Within r²SCAN+D3, SrM in P6₃/mmc (remark: D3 may have made this false) is found to have a total magnetic moment per atom of 0.6 μ_B/atom. In experiments on it, the saturation moment per atom is 0.644 μB (magnetoplumbite). delafossite copper(I) chromite was studied in PBE0 (remark: in its own antiferromagnetic order), where its total magnetic moment per atom equals 0.0 μ_B/atom. Fe2Mo3O8 in P63mc was studied in r²SCAN (remark: in its own antiferromagnetic order), where its total magnetic moment per atom equals 0.0 μ_B/atom. ScOs2 in P63/mmc was studied in GGA-PBEsol, where its total magnetic moment per atom equals 0.0 μ_B/atom. infinite-layer LaNiO₂ was studied in revPBE (remark: in its own antiferromagnetic order), where its total magnetic moment per atom equals 0.0 μ_B/atom. K₂Mn(SO₄)₂·2H₂O in P1̄ was studied in rev-vdW-DF2 (remark: in its own antiferromagnetic order), where its total magnetic moment per atom equals 0.0 μ_B/atom. Within r²SCAN0, La5Ge3 in P63/mcm is found to have a total magnetic moment per atom of 0.2 μ_B/atom. Within r²SCAN+D3, elemental chromium in Im3̄m (remark: in its own antiferromagnetic order) is found to have a total magnetic moment per atom of 0.0 μ_B/atom. skutterudite CeRu₄Sb₁₂ was studied in HSEsol, where its total magnetic moment per atom equals 0.0 μ_B/atom. Within PBE+D3, LaCoGe₃ in I4mm is found to have a total magnetic moment per atom of 0.0 μ_B/atom. β-sodium ferrite was studied in revPBE+D3 (remark: in its own antiferromagnetic order), where its total magnetic moment per atom equals 0.0 μ_B/atom. In experiments on NaFeO2 (R-3m), the saturation moment per atom is 1.25 μB (in a saturating field, pulsed-field magnetization to 25 T). B2 TiCo was studied in r²SCAN, where its total magnetic moment per atom equals 0.4 μ_B/atom. Within LDA, iron disilicide in Cmce is found to have a total magnetic moment per atom of 0.0 μ_B/atom. SmCrO3 in Pnma was studied in HSE06+D3 (remark: in its own antiferromagnetic order; 4f moments left out), where its total magnetic moment per atom equals 0.0 μ_B/atom. barium manganese trioxide in P6₃mc was studied in PBE+U (remark: in its own antiferromagnetic order), where its total magnetic moment per atom equals 0.0 μ_B/atom. Within vdW-DF2, europium orthophosphate in P2₁/c is found to have a total magnetic moment per atom of 1.0 μ_B/atom. Within revPBE, D022 vanadium trialuminide is found to have a total magnetic moment per atom of 0.0 μ_B/atom. α-samarium metal in R3̄m was studied in HSE (remark: in its own antiferromagnetic order; 4f moments left out), where its total magnetic moment per atom equals 0.0 μ_B/atom. Within optB88-vdW, B2 ScIr in Pm3̄m is found to have a total magnetic moment per atom of 0.0 μ_B/atom. α-lithium iridate in C2/m was studied in GGA-PBEsol (remark: in its own antiferromagnetic order), where its total magnetic moment per atom equals 0.0 μ_B/atom. Within HSEsol, rock salt gadolinium monoarsenide (remark: in its own antiferromagnetic order) is found to have a total magnetic moment per atom of 0.0 μ_B/atom. MnGeAs2 in I-42d was studied in PBE0 (remark: in its own antiferromagnetic order), where its total magnetic moment per atom equals 0.0 μ_B/atom. ThMn12-type titanium dodecaberyllide was studied in PBE0, where its total magnetic moment per atom equals 0.0 μ_B/atom. Rh₂Si in Pnma was studied in LDA, where its total magnetic moment per atom equals 0.0 μ_B/atom.